Simulation summary

formula	symmetry	system	method	remark	result	measured
KRb₃F₂Cl₂	#6	-	HSE06@PBE	-	calculated band gap 6.29 eV	-
HfSiC2	R3m	(11-20) surface, 9.8 Å film	DFT (PBE)	-	ionization potential (IP) 3.70 eV	-
Cr₂O₅	#59	2D sheet, 1-layer	rev-vdW-DF2	doubtful	ionization potential (IP) 6.81 eV	-
HfZr	#12	-	PW91	-	electronic density of states near the Fermi level (within about 0.4 eV) 1.026 states/eV per atom	-
Cd₂SSe(11-20) surface	#156	slab thickness = 8.4 Å	DFT (PBE)	-	electron affinity (EA) 4.17 eV	-
TiSiO₄(010) surface	#31	slab thickness = 9.0 Å	HSEsol	-	electron affinity (EA) 4.36 eV	-
Ti₂HfCN₂(010) surface	#44	slab thickness = 8.7 Å	r2SCAN meta-GGA	-	electronic density of states near the Fermi level (within about 0.2 eV) 0.298 states/eV per atom	-
NiCuAl₃	#164	substitutional Au on the Cu site (Au_Cu), 1 out of 6	r2SCAN meta-GGA	-	lattice parameter a 4.083 Å; c lattice constant 9.854 Å; average of the 11 shortest interatomic distances from the doping site 2.665 Å; ΔV/V (per-atom volumes) 1.799 %	-
MnCoGe(11-20) surface	#194	slab thickness = 8.0 Å	DFT (PBEsol)	-	calculated band gap 0.00 eV	-
InTe	#194	-	HSE06@PBE	-	calculated band gap 0.71 eV	InTe (P63/mmc): band gap = 1.8 eV (film, 2 layers, scanning tunnelling spectroscopy)
Nb₂O₅(010) surface	#59	slab thickness = 6.4 Å	DFT (PBE)	-	calculated band gap 1.85 eV	bulk Nb2O5 (phase not stated): band gap = 3.49 eV (approximate)
Hf4NbC5	I4/mmm	O substituting for C (next to 5 Hf and 1 Nb), 20% O	DFT (PBEsol)	-	electronic density of states near the Fermi level (within about 0.4 eV) 0.249 states/eV per atom	-
MoReS₂Te₂	#44	-	r2SCAN meta-GGA	-	lattice parameter a 7.037 Å; lattice constant b 7.354 Å; c lattice constant 10.28 Å	-
SiGe	#40	-	DFT (PBEsol)	-	lattice parameter a 3.932 Å; lattice constant b 11.10 Å; c lattice constant 7.859 Å; theoretical density 3.900 g/cm3; average nearest-neighbor distance 2.382 Å; shortest distance between non-H atoms 2.366 Å	-
AlB2-type NbB2	P6/mmm	Ti substituting for Nb, 1 in 8	r2SCAN+D3(BJ)-ATM	-	energy of substitution -1.20 eV	-
Ga₂AlP₃	#8	neutral vacant Ga site (Va_Ga), 30 atoms per supercell	DFT (PBEsol)	doubtful: it relaxed to a cell whose proportions differ from the given one's by over 8%	cell spin magnetic moment 0.101 Bohr magnetons; highest spin moment of any atom 0.021 Bohr magnetons	-
Ge₂PBr	#31	2D sheet, 2-layer	HSE06@PBE	-	calculated band gap 1.63 eV	-
Ga₂SeS	#164	2D sheet, 3-layer	PBE+D3(BJ)	-	calculated band gap 1.56 eV	-
CuHg₃S₄	#25	-	r2SCAN meta-GGA	doubtful: it includes the strain energy of another functional's geometry	heat of formation -0.18 eV/atom	-
AlBN₂	#160	neutral vacant Al site (Va_Al) (site 2 of 2), 32 atoms per supercell	r2SCAN meta-GGA	-	mean outward relaxation of the nearest neighbours around the defect 0.114 Å; largest displacement magnitude among host-lattice atoms 0.154 Å	-
HgSe	-	(110)-cut slab, about 9 Å thick, with tellurium in place of the outermost selenium	WC	-	electron affinity (EA) 4.32 eV	-
B2 CoFe(110) surface	#221	slab thickness = 12.1 Å	DFT (PBE)	-	surface energy per unit area 2.30 J/m2	-
MgF2	Pa-3	(001) surface, 7.5 Å film	DFT (PBE)	-	calculated band gap 5.40 eV	bulk MgF2 (P42/mnm): band gap = 12.4 eV (reflectance)
Cu₂GaInO₄(11-20) surface	#164	slab thickness = 7.8 Å	DFT (PBEsol)	-	electron affinity (EA) 4.35 eV	-
2H-SnS2	P-3m1	sheet, 3 layers	HSE06 hybrid DFT	-	calculated band gap 2.33 eV	SnS2 (P-3m1): band gap = 2.27 eV (monolayer)
Bi2Te3-type In₂Te₃	#166	-	PBE+D3(BJ)	-	lattice parameter a 4.287 Å; c lattice constant 28.24 Å; theoretical density 6.789 g/cm3; average nearest-neighbor distance 2.952 Å; mean spacing of neighbouring layers 9.413 Å	a = 4.27, c = 29.65 Å (tetradymite type, high-pressure phase); In2Te3 (F-43m): density = 5.78 g/cm³ (300 K)
Na₂CrO₄	#63	substitutional N on the O site (N_O) (3-fold site), N doping level: 12.5%	HSE06 hybrid DFT	-	calculated ε(lowest unoccupied) − ε(highest occupied) 1.697 eV; cell spin magnetic moment 1 Bohr magnetons; highest spin moment of any atom 0.590 Bohr magnetons	-
VSnSe₄	#10	-	PBE+D3(BJ)	-	mean spacing of neighbouring layers 5.673 Å	-
BiPO₄(100) surface	#63	slab thickness = 10.5 Å	DFT (PBEsol)	-	calculated band gap 3.18 eV	bulk BiPO4 (P21/c): band gap = 4.49 eV (powder, diffuse reflectance)
Na3PSe4	P-421c	-	HSE06@PBE	-	calculated band gap 1.92 eV	-
Ge₂SSe	#11	-	HSE06@PBE	-	calculated band gap 1.42 eV	Ge2SSe (alloy, Pnma): band gap = 1.38 eV (polarised absorption and photoreflectance)
MgCdZnO₃	#156	neutral Li interstitial (Liᵢ), 24 atoms per supercell	DFT (PBE)	-	largest displacement magnitude among host-lattice atoms 0.381 Å	-